{"compound": "K₂GeH₆", "space_group": "#164", "method": "r²SCAN", "static dielectric constant": 7.6}
{"compound": "Ti₄IrZn", "space_group": "#123", "method": "LDA", "volume [Å³ per atom]": 14.9}
{"compound": "Ag₃AuS₂", "space_group": "#155", "method": "r2SCAN+D4", "volume [Å³ per atom]": 23.4, "experimental value": "Ag3AuS2 (P4132): volume = 19.13 Å³/atom (diffraction)"}
{"compound": "Be2STe", "space_group": "I-42d", "system": "+2.4% biaxial strain in the (001) plane", "method": "GAM", "remark": "without LO-TO splitting", "highest zone-center phonon frequency [cm⁻¹]": 546}
{"compound": "Mg₂OsRuO₈", "space_group": "#3", "method": "PBEsol", "remark": "doubtful", "transverse speed of sound in a polycrystal [km/s]": 3.328, "elastic Debye temperature [K]": 501.0}
{"compound": "Mg₃Au₃Ge", "space_group": "#166", "method": "r²SCAN", "formation energy [eV per atom]": -0.32}
{"compound": "Cd5ZnSeS3Te2", "space_group": "Cm", "system": "-1% biaxial strain in the (010) plane", "method": "r2SCAN+D4", "computed smallest direct gap [eV]": 1.045}
{"compound": "Ge2Se", "space_group": "Cmcm", "system": "at 2 GPa", "method": "LDA", "density of states within about 0.2 eV of the Fermi level [states/eV per atom]": 0.068}
{"compound": "SnSe2", "space_group": "Fd-3m", "method": "LDA", "onset of strong absorption (10 per μm) [eV]": 1.969, "reflectance at 589 nm [%]": 36.07, "refractive index at 589 nm": 3.902, "refractive index at 193 nm": 1.137, "extinction coefficient at 193 nm": 2.425, "experimental value": "SnSe2 (P-3m1): refractive index = 2.88 (along c)"}
{"compound": "Ti2GaN", "space_group": "R3m", "method": "r²SCAN", "lowest optical phonon at the zone centre (negative if imaginary) [cm⁻¹]": 122.2}
{"compound": "Cr2Ni3Pt3", "space_group": "Fmmm", "method": "AM05", "net magnetic moment [μB per atom]": 0.56}
{"compound": "TiIn₆", "space_group": "#225", "system": "in the ZrIn₆ lattice", "method": "WC", "computed band gap [eV]": 0.00}
{"compound": "Au₂HgSnTe₄", "space_group": "#121", "method": "r²SCAN", "remark": "without LO-TO splitting", "highest zone-center phonon frequency [cm⁻¹]": 173}
{"compound": "Hf2TaCN2", "space_group": "I4mm", "method": "HSE06", "remark": "doubtful: it includes the strain energy of another functional's geometry", "formation energy [eV per atom]": -1.31}
{"compound": "Cs₂SrPbBi₂", "space_group": "#115", "method": "r²SCAN", "density [g/cm³]": 5.667, "mean distance to the nearest neighbour [Å]": 3.578, "lattice constant a [Å]": 5.629, "lattice constant c [Å]": 9.050, "mean distance from the Pb site to its 4 nearest neighbours [Å]": 3.343}
{"compound": "CuCdAlS₃", "space_group": "#8", "system": "(001) plane strained biaxially by +2%", "method": "PBEsol", "energy relative to the unstrained cell [meV/atom]": 4.768, "mean in-plane stress, positive in tension [GPa]": 1.892}
{"compound": "Nb₂PtCu", "space_group": "#139", "method": "PET-OMat-S (machine-learned potential)", "formation energy [eV per atom]": -0.27}
{"compound": "NiCoO2", "space_group": "R-3m", "system": "+1.2% biaxial strain in the (0001) plane", "method": "rigid-ion Morse (force field)", "energy relative to the unstrained cell [meV/atom]": 1.732, "mean in-plane stress, positive in tension [GPa]": 1.701}
{"compound": "FrRb₂Ag₃Sb₂", "space_group": "#166", "method": "MS0", "formation energy [eV per atom]": -0.39}
{"compound": "Mn4Fe2GeSi", "space_group": "P-4m2", "system": "at 16 GPa", "method": "r²SCAN", "remark": "doubtful", "density of states within about 0.2 eV of the Fermi level [states/eV per atom]": 0.330, "spin polarisation near the Fermi level [%]": 97.50, "largest spin moment on one atom [μB]": 2.871}
{"compound": "Al₃P₂Bi", "space_group": "#115", "method": "HSE06", "volume [Å³ per atom]": 23.8}
{"compound": "CaCu₄As₂", "space_group": "#166", "method": "LDA", "volume [Å³ per atom]": 15.1}
{"compound": "AgAuSn", "space_group": "#216", "method": "AM05", "formation energy [eV per atom]": 0.02}
{"compound": "Pt8AgAu", "space_group": "P2/m", "method": "r²SCAN", "bulk modulus [GPa]": 236}
{"compound": "V₂CuAl", "space_group": "#123", "method": "r²SCAN", "density of states within about 0.2 eV of the Fermi level [states/eV per atom]": 0.811, "mean Fermi velocity [10⁵ m/s]": 3.352, "Drude plasma energy (mean over directions) [eV]": 4.949, "Drude plasma energy (in the basal plane) [eV]": 5.627, "Drude plasma energy (along c) [eV]": 3.186, "resistivity times mean free path, ρλ (mean over directions) [10⁻¹⁶ Ω m²]": 8.325}
{"compound": "TiNiP", "space_group": "#187", "method": "r²SCAN", "density of states within about 0.2 eV of the Fermi level [states/eV per atom]": 0.683, "mean Fermi velocity [10⁵ m/s]": 3.103, "Drude plasma energy (mean over directions) [eV]": 3.965, "Drude plasma energy (in the basal plane) [eV]": 3.798, "Drude plasma energy (along c) [eV]": 4.278, "resistivity times mean free path, ρλ (mean over directions) [10⁻¹⁶ Ω m²]": 10.76}
{"compound": "Ti₄N", "space_group": "#221", "method": "MVS", "density of states within about 0.2 eV of the Fermi level [states/eV per atom]": 0.949}
{"compound": "CeFeGe₃", "space_group": "#107", "system": "+2% strain along [001], no Poisson relaxation", "method": "rSCAN", "remark": "doubtful: the average over energy may be far from the value at the Fermi level itself, and can even change the other way", "density of states within about 0.2 eV of the Fermi level [states/eV per atom]": 0.960}
{"compound": "NbVFe", "space_group": "#74", "system": "(010) plane strained biaxially by +2.4%", "method": "PET-OMat-S (machine-learned potential)", "energy relative to the unstrained cell [meV/atom]": 11.77, "mean in-plane stress, positive in tension [GPa]": 5.349}
{"compound": "Ti₃MoN₂", "space_group": "#44", "method": "r²SCAN", "electron-phonon coupling constant λ": 0.721, "electrons' mean free path at 300 K [nm]": 1.924}
{"compound": "ordered Sn₀.₂₅Ge₀.₇₅", "space_group": "#160", "system": "(0001) plane strained biaxially by +1%", "method": "GFN1-xTB (tight binding)", "energy relative to the unstrained cell [meV/atom]": 1.890, "mean in-plane stress, positive in tension [GPa]": 1.135}
{"compound": "Ag₂FeSnS₄", "space_group": "#42", "method": "BEEF-vdW", "formation energy [eV per atom]": -0.31, "experimental value": "Ag2FeSnS4 (I-42m): formation enthalpy = -345.3 kJ/mol, or -0.4473 eV/atom (powder, 298 K, solid-state EMF at 450-514 K)"}